Simulation summary

Calculations on Li3Cu2O4 (C2/m) with MACE-MPA-0 (machine-learned potential) yield a volume of 11 Å³ per atom. Measurements on it find a volume of 9.74 Å³/atom (diffraction).
With r2SCAN, we obtain for Zr2TiFe2Cu (I4/mmm) a volume of 15 Å³ per atom.